Calculated properties

orthorhombic CsRbLiI3 (space group Cmcm); r2SCAN; volume: 43.4 Å³/atom
tetragonal PrHg4Zn2 (space group I4/mmm); r2SCAN; volume: 21.7 Å³/atom
tetragonal BaLaCu2O5 (space group P4/mmm); r2SCAN; largest atomic moment: 0.27 μB; magnetisation: 0.00 T; size of the spin polarisation at Fermi level: 0.0 %; lead of parallel spins over the best other order: -2 meV per magnetic atom
tetragonal CsW2Cl7 (space group P4_2/mmc); r2SCAN+U; calculated band gap: 1.93 eV
NaMo2O4 (space group P-1); r2SCAN; electronic permittivity by r2SCAN: 10.11
rutile-type ferrous fluoride; PBE+U; largest atomic moment: 3.43 μB; magnetisation: 0.00 T; lead of parallel spins over the best other order: -21 meV per magnetic atom; vs experiment: ordered moment = 4.05 μB (rutile, powder, for Fe, neutron diffraction); FeF2 (amorphous): saturation moment per atom = 1.3 μB (film, approximate; saturated at high field, below 21 K, magnetization)
trigonal Au2AlCrO4 (space group P-3m1); r2SCAN+U; calculated least direct gap: 1.33 eV
hexagonal Ba2FeAlO6 (space group P6_3mc); r2SCAN+U; formation energy: -2.56 eV/atom
cubic Sr6InSbO2 (space group Fm-3m); PBE; volume: 27.8 Å³/atom
rhombohedral tellurium (space group R-3m); PBE; formation energy: 0.04 eV/atom; vs experiment: Te (amorphous): formation enthalpy = 2.7 kcal/mol, or 0.117 eV/atom (298 K, relative to crystalline Te)
monoclinic NaFe2F6 (space group C2); r2SCAN+U; volume: 12.8 Å³/atom
monoclinic Ba2FeO3 (space group P2_1/c); HSE06; net magnetic moment: 0.00 μB/atom
monoclinic ordered FeSe0.5S1.5 (space group Pc); r2SCAN+rVV10; net magnetic moment: 0.00 μB/atom
orthorhombic ZrFeSi3 (space group Cmmm); PBE; formation energy: -0.54 eV/atom
tetragonal SrAuF (space group P4/nmm); PBE0; volume: 21.1 Å³/atom
monoclinic GaAl(BO3)2 (space group C2); HSE06; calculated least direct gap: 7.02 eV
rhombohedral KLaRu2O6 (space group R32); r2SCAN; energy above competing phases: 9 meV/atom; states at Fermi level: 0.25 per eV per atom
LaPtSn (space group P63mc); r2SCAN; density: 9.97 g/cm³; energy above competing phases: 92 meV/atom; cohesive energy: 5.36 eV/atom; states at Fermi level: 1.07 per eV per atom
CaO2 (space group P212121); r2SCAN; calculated least direct gap: 3.90 eV
orthorhombic Sr4Cr5O9 (space group Cmmm); r2SCAN+rVV10; net magnetic moment: 0.00 μB/atom
Cu3TaTe4 (space group P-43m); PBE; net magnetic moment: 0.00 μB/atom
orthorhombic uranium monosilicide (space group Pnma); the learned potential PET-OMATPES; height above the crystal of the lowest other structure found, in a learned potential at its own relaxed structures: 8 meV per atom
orthorhombic CaCuIn2 (space group Cmcm); r2SCAN; density: 6.26 g/cm³; energy above competing phases: 39 meV/atom; cohesive energy: 3.10 eV/atom; states at Fermi level: 0.28 per eV per atom
monoclinic SnRu2TeS2 (space group Pc); PBE; formation energy: -0.37 eV/atom
tetragonal GdBe2Si2 (space group I4/mmm); r2SCAN; shear modulus: 35.6 GPa; Young's modulus: 95 GPa
orthorhombic LuAgOSe (space group Pcca); r2SCAN+D4; volume: 17.6 Å³/atom
monoclinic lanthanum metaborate (space group P2_1); PBE; net magnetic moment: 0.00 μB/atom
rhombohedral LiMnRe3O12 (space group R3); r2SCAN+U; volume: 19.6 Å³/atom
rhombohedral Ti3Mo3Os2 (space group R32); r2SCAN; net magnetic moment: 0.00 μB/atom
tetragonal RbCuC2 (space group P4_2/mmc); HSE06; calculated least direct gap: 3.24 eV; density: 2.77 g/cm³; energy above competing phases: 282 meV/atom
tetragonal Ta5Zn18 (space group P4/mmm); r2SCAN; volume: 14.8 Å³/atom
cubic Ba2HfZrO6 (space group Fm-3m); HSE06; calculated least direct gap: 4.91 eV